Calculated properties

sodium tungstate (Na2WO4) (Fd-3m) by BEEF-vdW → E_f -2.23 eV per atom [experiment: formation enthalpy = -369 kcal/mol (298 K)]
hP12-WB2 (P63/mmc) by PBE0 → single-crystal elastic constant C33 794 GPa, single-crystal elastic constant C44 260 GPa, single-crystal elastic constant C66 260 GPa
Fe3Al (Fm-3m) by DFT (LDA) → cell parameter a 5.541 Å [experiment: a = 5.79 Å (295 K, room-temperature experimental value quoted from earlier work)]
A15 Ti3Ir (Pm-3n) by rev-vdW-DF2 → E_f -0.58 eV per atom
dolomite calcium magnesium carbonate (R-3) by r2SCANh → high-frequency dielectric constant ε∞ 2.60
rock-salt RbI (Fm-3m) by PBE+D3 → V/N 49.1 Å³ per atom [experiment: volume = 49.47 Å³/atom (diffraction)]
L12 ThRh3 by MS2 → net magnetization 0.00 μ_B/atom
Rh2VSn (I4/mmm) by revPBE+D3 → E_f -0.46 eV per atom
Nd4InSbS9 (P43212) by DFT-PBEsol (remark: 4f levels left out) → calculated direct gap Eg^dir 2.07 eV
orthorhombic barium orthosilicate (Pnma) by B3LYP → E_f -3.22 eV per atom [experiment: formation enthalpy = -2287.8 kJ/mol, or -3.3874 eV/atom (298 K)]
zinc-blende aluminum phosphide (F-43m) by HSE06+D3 (remark: without LO-TO splitting) → highest-frequency Γ mode without LO–TO splitting 460 cm-1 [experiment: zone-centre TO phonon = 13.2 THz]
MoF5 (C2/m) by DFT-PBEsol (remark: it relaxed far from the starting structure) → net magnetization 0.00 μ_B/atom